Simulation summary

Formula; Symmetry; System; Functional; V/N [Å^3/atom]; experiment
CuPt-ordered AsGa2P; -; +0.75% biaxial strain in the (11-20) plane; DFT (PBEsol); 21.6; -
rhombohedral Mn3Pd5Sn2; #166; -; DFT (PBE); 16.3; -
monoclinic GeN4Si2; #11; +2% uniaxial strain along [100]; PET-OMat-S (machine-learned potential); 11.4; -
rhombohedral NaNiO2; -; at 5 GPa; DFT (PBE); 9.8; NaNiO2 (C2/m) at ambient pressure: volume = 9.98 Å³/atom (diffraction)
hexagonal MoN2Nb; #187; at 2.5 GPa; DFT (PBEsol); 10.2; -
trigonal Bi3GeSbTe7; #156; -; rev-vdW-DF2; 33.0; -
BiSbS3; R3m; -; PET-OMAD-S+D3(BJ) (machine-learned potential); 23.2; -
tetragonal O2Zr; -; -2.4% biaxial strain in the (001) plane; CHGNet 0.3.0 (machine-learned potential); 11.4; unstrained O2Zr (P42/nmc): volume = 11.13 Å³/atom (diffraction)
tetragonal Fe2Ge2La; #139; -; PET-OMat-S (machine-learned potential); 17.5; -
orthorhombic Al3CoCuNi; #38; -; AM05; 11.9; -
rhombohedral HgMgSeTe; #160; -; DFT (PBEsol); 30.5; -
tetragonal Pb3S2Se; #139; +0.5% uniaxial strain along [001]; r2SCAN meta-GGA; 27.7; -